First-principles data

Within optB86b-vdW, cubic Cu$_{3}$Mg (Pm$\bar{3}$m) is found to have a formation energy of -0.1 eV/atom.
Within DFT (PBEsol), monoclinic Al$_{3}$P$_{2}$As (C2/m) (C2/m ordering) is found to have a formation energy of -0.3 eV/atom.
monoclinic Zr$_{4}$Pt$_{2}$NiPd (Pm) (-0.8% (001) biaxial strain) was studied in hybrid DFT (HSE06), where its DOS within ~0.2 eV of E$_{F}$ equals 0.524 states/eV per atom, its strain energy equals 1.167 meV atom⁻¹ and its mean biaxial stress (tension positive) equals -1.348 GPa.
Within DFT (r2SCAN), trigonal HfZrSbAs (P$\bar{3}$m1) is found to have a D$_{calc}$ of 8.788 g/cm³, a ⟨d$_{NN}$⟩ of 2.740 Å, a unit-cell edge length a of 3.919 Å and a c of 26.50 Å.
Within hybrid DFT (HSE06), orthorhombic CsPbBr$_{3}$ (Cmcm) is found to have a volume of 40 Å^3/atom. Experimentally, CsPbBr3 (Pnma) has a volume of 39.66 Å³/atom (293 K, diffraction).
Within DFT (r2SCAN), monoclinic HfSn$_{3}$O$_{8}$ (P2) (P = 3 GPa) is found to have a volume of 12 Å^3/atom.
Within DFT (r2SCAN), NiCo2Ir2ZnGa2 (P4mm) is found to have a volume of 12 Å^3/atom.
Within DFT (PBEsol), monoclinic Hg$_{3}$Cu$_{7}$ (C2/m) (under uniaxial strain of -1.5% in the [001] direction) is found to have a DOS within ~0.2 eV of E$_{F}$ of 0.275 states/eV per atom and a σ (uniaxial, tension positive) of -2.244 GPa.